hexagonal yttrium(III) phosphate (P6222, hexagonal) was studied in DD-r2SCANH with spin-orbit coupling, where its computed energy gap equals 9.4 eV. In the lab, YPO4 (I41/amd) shows an optical gap of 8.55 eV (powder, 7 K, exciton peak in VUV luminescence excitation spectrum). IrV2O7 (Pa-3) was studied in r2SCAN+rVV10, where its maximum local magnetic moment equals 0.43 μB, its μ_0M_s equals 0.07 T, its abs(P(EF)) equals 99 % and its energy change from FM to the most stable non-FM ordering equals 10 meV per magnetic atom. Within r2SCAN, Co6PtCu (Fm-3m, cubic) is found to have a computed energy gap of 0.0 eV. PdRuMoO6 (P1, triclinic) was studied in r2SCAN (remark: the magnetic order is undecided), where its maximum local magnetic moment equals 1.09 μB, its μ_0M_s equals 0.06 T and its abs(P(EF)) equals 19 %. MgMn4Ir2Pt5 (P4/mmm, tetragonal) was studied in r2SCAN, where its maximum local magnetic moment equals 3.78 μB, its μ_0M_s equals 0.00 T, its abs(P(EF)) equals 0.00 % and its energy change from FM to the most stable non-FM ordering equals -201.2 meV per magnetic atom. Within r2SCAN+U, CsMnO2 (I41/amd, tetragonal) is found to have a computed energy gap of 0.0 eV. Within PBEsol, harmonic, ThFe2B2 (Fddd, orthorhombic) is found to have a softest optical mode frequency at q = 0 in GGA-PBEsol (negative if unstable) of 89 cm⁻¹, a highest Γ-point phonon frequency without LO-TO splitting (PBEsol) of 733 cm⁻¹, a lowest phonon frequency at cell-doubling q-points (PBEsol, negative if imaginary) of 49 cm⁻¹, a PBEsol frequency of the most unstable phonon mode (negative, or 0 if no mode is unstable) of 0 cm⁻¹, a PBEsol highest phonon frequency ω_max of 733 cm⁻¹ and a ⟨ωph⟩ from PBEsol of 333 cm⁻¹. Within r2SCAN+rVV10, Zr(HPO4)F2 (C2/m, monoclinic) is found to have a magnetization M of 0.0 μB/atom. Within r2SCAN, Ti2RuSi (Cmcm, orthorhombic) is found to have a V/N of 15 Å^3/atom. Within r2SCAN, La3ScGe3 (Pbam) is found to have a V/N of 27 Å^3/atom. AlCr7O12 (P3, trigonal) was studied in r2SCAN+U, where its modulus of rigidity (G) equals 126 GPa and its Young's modulus (Y) equals 319 GPa. Within r2SCAN, ZnHfRuO6 (Pnc2, orthorhombic) is found to have a mass per unit volume of 7.26 g/cm3, an E_compound − E_competing phases of 107 meV per atom, an atomisation energy per atom of 5.40 eV per atom and a N(EF) of 0.27 per eV per atom. Within r2SCAN+U, NiAl3O5 (Pmmm, orthorhombic) is found to have a maximum local magnetic moment of 0.97 μB, a μ_0M_s of 0.00 T and an energy change from FM to the most stable non-FM ordering of -7 meV per magnetic atom. In8C (P42/mcm, tetragonal) was studied in r2SCAN, where its V/N equals 25 Å^3/atom. spinel MnSc2Se4 was studied in r2SCAN+rVV10, where its V/N equals 24 Å^3/atom. HfTa2Co9 (P-3m1, trigonal) was studied in r2SCAN, where its computed energy gap equals 0.0 eV.